Computed values

Compound  Space group  Case  Functional  Remark  Result  measured
Y2MnZrS6  R3  neutral Zr-on-Y antisite (site 2 of 2), 30-atom cell  r2SCAN meta-GGA  -  average outward breathing displacement of the defect's nearest neighbours -0.096 angstrom; maximum host-atom displacement 0.172 angstrom  -
Sc<sub>4</sub>GeCBi  P2<sub>1</sub>/m  antimony-on-bismuth substitution, 1 in 4  r2SCAN+SOC  doubtful: it includes the strain energy of another functional's geometry  ΔE<sub>sub</sub> -0.74 eV  -
SrZnAsF  -  (100) thin film, about 8 Å thick, with Bi for the outermost As  vdW-DF2  -  vacuum work function 3.14 eV  -
Ru<sub>2</sub>PtAl<sub>3</sub>  P4/mmm  -  HSE06 hybrid DFT  -  N(E) within ~0.2 eV of E<sub>F</sub> 0.235 states/eV per atom  -
PtPd3Ag2  P21/m  -  EAM (force field)  -  wavenumber of the lowest-lying optical phonon at the Brillouin zone centre (negative if imaginary) 55.32 1/cm  -
Ti<sub>3</sub>WIr<sub>2</sub>  -  (110) thin film, about 9 Å thick ({110} on the underlying cubic axes)  HSE03  -  vacuum work function 4.52 eV  -
CdGa<sub>2</sub>SiAs<sub>4</sub>  I-42m  -  r2SCAN meta-GGA  -  electron effective mass m* 0.06 m_e  -
FeCo2Ni  R3m  (11-20) surface, 3.7 Å film  EAM (force field)  -  surface formation energy 2.12 J m⁻²  -
ZrAgAl  P-6m2  (11-20)-oriented surface, 9.0 Å film  r2SCAN+rVV10+SOC  -  N(E) within ~0.2 eV of E<sub>F</sub> 0.889 states/eV per atom  -
MgIrGe  P4/nmm  (100)-oriented surface, 6.1 Å film  TM  -  vacuum work function 4.33 eV  -
Rb<sub>7</sub>Au<sub>5</sub>O<sub>2</sub>  Immm  -  r2SCANh  doubtful: a label or description may not fit the structure that was computed  calculated maximum gap around the Fermi energy 0.580 eV; calculated E<sub>gap</sub> (HOMO-LUMO) 0.580 eV  -
Sr<sub>2</sub>In<sub>3</sub>Bi<sub>2</sub>  C2/m  (110)-oriented surface, 9.5 Å film  r2SCAN meta-GGA  -  N(E) within ~0.2 eV of E<sub>F</sub> 0.405 states/eV per atom  -
Cs2Sn2O3  R-3m  neutral Sn vacancy, 28-atom cell, from the pure elements  DFT (PBEsol)  -  formation energy 3.77 eV  -
YTe<sub>2</sub>  P4/nmm  neutral nitrogen interstitial, 24-atom cell, Y-rich  PET-OMAD-S (machine-learned potential)  -  formation energy 3.05 eV  -
Zr2FePt9  P4/mmm  -  DFT (PBEsol)  not the ground state  unit cell dimension a 3.960 angstrom; unit-cell edge length c 11.82 angstrom  -
AgBC<sub>4</sub>N<sub>4</sub>  P-43m  chlorine-on-silver substitution, 1 in 4  optB88-vdW  doubtful: it includes the strain energy of another functional's geometry  ΔE<sub>sub</sub> 1.95 eV  -
CaYRhGa  Amm2  -  DFT (PBEsol)  -  N(E) within ~0.4 eV of E<sub>F</sub> 0.682 states/eV per atom  -
Hf<sub>3</sub>Ti<sub>2</sub>TaN<sub>6</sub>  C2/m  (010)-oriented surface, 4.7 Å film  DFT (PBEsol)  -  vacuum work function 3.47 eV  -
Ag<sub>2</sub>CdSiSeTe<sub>3</sub>  Cm  -  GW (G0W0 from r2SCAN)  -  calculated minimum direct energy gap 1.111 eV  -
Sr<sub>2</sub>Rh<sub>4</sub>PdSb<sub>3</sub>  P-4m2  neutral missing rhodium atom (site 3 of 3), 30-atom cell  HSE06 hybrid DFT  -  N(E) within ~0.4 eV of E<sub>F</sub> 0.480 states/eV per atom  -
Cr<sub>9</sub>Ru<sub>4</sub>  R-3m  platinum-on-ruthenium substitution (16-fold site), 1 in 16  r2SCAN meta-GGA  -  unit cell dimension a 4.637 angstrom; unit-cell edge length c 25.43 angstrom; doped-site bond distance d<sub>avg</sub>, averaged over the 16 nearest neighbours 2.766 angstrom; volume change per atom 0.146 %  -
HfZr<sub>3</sub>Se<sub>8</sub>  R-3m  two-dimensional crystal, 1 layer  HSE06+D3  -  ionization potential 6.17 eV  -
HfZrCu<sub>6</sub>  Pmm2  iron-on-copper substitution (site 3 of 4), 1 in 24  DFT (PBEsol)  -  N(E) within ~0.4 eV of E<sub>F</sub> 0.527 states/eV per atom  -
VPt<sub>2</sub>S<sub>6</sub>  P-3m1  antimony-on-vanadium substitution, 1 in 4  r2SCAN+rVV10  -  N(E) within ~0.4 eV of E<sub>F</sub> 0.262 states/eV per atom; spin polarization ratio near the Fermi energy 48.82 %; total spin magnetic moment of the cell 3.915 μ_B; max. atomic spin moment m<sub>s</sub> 1.378 μ_B  -
MgZr<sub>3</sub>Co<sub>2</sub>  P4/mmm  -  DFT (PBEsol)  -  net magnetization 0.24 Bohr magnetons per atom  -
NbS<sub>2</sub>F<sub>2</sub>  P-1  -  PET-MAD-S 1.6+D3(BJ) (machine-learned potential)  without LO-TO splitting  highest optical phonon frequency at Γ 583 1/cm  -
Cd<sub>5</sub>HgTe<sub>6</sub>  R3  neutral missing tellurium atom (site 3 of 4), 24-atom cell, from the pure elements  HSE06 hybrid DFT  doubtful: it includes the strain energy of another functional's geometry  formation energy 2.36 eV  -
In<sub>3</sub>Ga<sub>5</sub>Se<sub>4</sub>S<sub>4</sub>  Pm  two-dimensional crystal, 1 layer  rVV10  -  harmonic mean of the directional hole effective masses 2.681 m_e  -
Sc<sub>2</sub>Ga<sub>8</sub>Al  P4/mmm  neutral missing aluminum atom, 44-atom cell  r2SCAN+SOC  -  N(E) within ~0.4 eV of E<sub>F</sub> 0.327 states/eV per atom  -
rock-salt GeTe  -  -  vdW-DF3-opt2  -  bulk modulus B 50 GPa  GeTe (R3m): bulk modulus = 36.7 GPa (resonant ultrasound spectroscopy at room temperature)
ScVO<sub>4</sub>  P2/c  (010)-oriented surface, 5.2 Å film  HISS  -  calculated minimum direct energy gap 5.145 eV  bulk ScVO4 (I41/amd): optical gap = 3.49 eV (77 K, lowest band of the luminescence excitation spectrum)
Hf3Ta2Ge3  P63/mcm  As substituting for Ge, 1 in 12  HSE06 hybrid DFT  doubtful: it includes the strain energy of another functional's geometry  ΔE<sub>sub</sub> -0.13 eV  -